GeBi$_{2}$Se$_{2}$Te$_{2}$ in R$\bar{3}$m, no. 166 was studied in r2SCAN, where its volume equals 29 Å³/atom. PtPdGeSi in P4mm was studied in r2SCAN, where its volume equals 15 Å³/atom. Within PET-OMat-S (machine-learned potential), Ti2PdNiSi4 in Pm (-1.2% uniaxial strain along [010]) is found to have a volume of 14 Å³/atom. Experiment gives FeB (Pnma) a volume of 8.23 Å³/atom (300 K, diffraction). Within MS1, FeB in Pnma (spins parallel) is found to have a volume of 8 Å³/atom. Measurements on UO2Cl2 (Pnma) find a volume of 20.99 Å³/atom (diffraction). UO$_{2}$Cl$_{2}$ in R$\bar{3}$m, no. 166 was studied in LDA, where its volume equals 18 Å³/atom. Within r2SCAN, CoIr$_{3}$ in I4/mmm, no. 139 (remark: doubtful) is found to have a volume of 14 Å³/atom. In experiments on C18H12ClN3O3 (P-1), the volume is 10.51 Å³/atom (293 K, diffraction). Within SevenNet-0+D3(BJ) (machine-learned potential), C$_{18}$H$_{12}$ClN$_{3}$O$_{3}$ in P$\bar{1}$, no. 2 is found to have a volume of 10 Å³/atom. CsBiSSe in R3m, no. 160 was studied in PET-OMat-S (machine-learned potential), where its volume equals 33 Å³/atom. MnFePtNi in Pmmm, no. 47 (-0.75% equibiaxial strain in (001)) was studied in PBEsol, where its volume equals 12 Å³/atom. Within r2SCAN, Zr$_{4}$V$_{2}$Ge$_{5}$ in Ibam, no. 72 is found to have a volume of 17 Å³/atom. Within PET-OMAD-S (machine-learned potential), ordered LiIn$_{0.5}$Al$_{0.5}$Se$_{0.75}$S$_{1.25}$ in P1, no. 1 (+0.5% equibiaxial strain in (100)) is found to have a volume of 22 Å³/atom. ordered Ga$_{0.6}$Al$_{0.4}$As in I$\bar{4}$m2, no. 119 (-1% equibiaxial strain in (001)) was studied in GFN1-xTB (tight binding), where its volume equals 23 Å³/atom. Within HSE06, Sc2InTe in P63/mmc is found to have a volume of 25 Å³/atom. Within HSE06, Y$_{4}$CNS$_{2}$ in P2/m, no. 10 (+1.6% equibiaxial strain in (001)) is found to have a volume of 19 Å³/atom. Within PBEsol, Sr$_{2}$LaMn$_{2}$O$_{7}$ in I4mm, no. 107 (without spin polarization) is found to have a volume of 12 Å³/atom. Within HSE06+D3, ordered Mo$_{0.75}$W$_{0.25}$Se$_{2}$ in Cm, no. 8 is found to have a volume of 20 Å³/atom. ZrIr$_{2}$Au in P4/mmm, no. 123 (ε_[001] = +1%, uniaxial) was studied in PBEsol, where its volume equals 16 Å³/atom. Ir$_{7}$Ge in Fm$\bar{3}$m, no. 225 was studied in PBEsol, where its volume equals 14 Å³/atom. Sn$_{3}$Ti$_{3}$CoSeS in P$\bar{6}$, no. 174 was studied in SG4, where its volume equals 18 Å³/atom. NiCu$_{4}$ in P4$_{2}$/m, no. 84 (external pressure of 8 GPa) was studied in EAM (force field), where its volume equals 11 Å³/atom. Within PBEsol, Ta$_{2}$W$_{6}$NbCr in Amm2, no. 38 is found to have a volume of 16 Å³/atom. Mg$_{2}$Pb$_{2}$SnSe$_{5}$ in I4/mmm, no. 139 (external pressure of 4 GPa) was studied in PBEsol, where its volume equals 24 Å³/atom. Within PBEsol, Hf$_{2}$Ni$_{4}$ZnGa in P$\bar{3}$m1, no. 164 (ε_[1$\bar{1}$00] = -0.8%, uniaxial) is found to have a volume of 14 Å³/atom. Within PBEsol, Ba2CuAg3O4 in C2/m (-1.2% biaxial strain in the (001) plane) is found to have a volume of 17 Å³/atom. Within PBEsol, LuAgCuAl in F$\bar{4}$3m, no. 216 is found to have a volume of 17 Å³/atom. Pt$_{3}$PdNi$_{4}$ in P4mm, no. 99 was studied in EAM (force field), where its volume equals 13 Å³/atom. Within rMS-RPBEl, WRuCo$_{4}$ in F$\bar{4}$3m, no. 216 (remark: doubtful) is found to have a volume of 12 Å³/atom. In experiments on HfPo (P63/mmc), the volume is 23.95 Å³/atom (diffraction). Within HSE06, HfPo in P6$_{3}$/mmc, no. 194 is found to have a volume of 26 Å³/atom. When PdSe2 (Pbca) is measured, the volume is 21.20 Å³/atom (diffraction). Within HSE06, 1T-PdSe$_{2}$ is found to have a volume of 20 Å³/atom. Nb10Mo in C2/m (at 8 GPa) was studied in HSE06, where its volume equals 17 Å³/atom. TaCd12 in Im-3 was studied in MACE-MPA-0 (machine-learned potential), where its volume equals 23 Å³/atom. Within GFN1-xTB (tight binding), Al4NP2As in P3m1 is found to have a volume of 19 Å³/atom.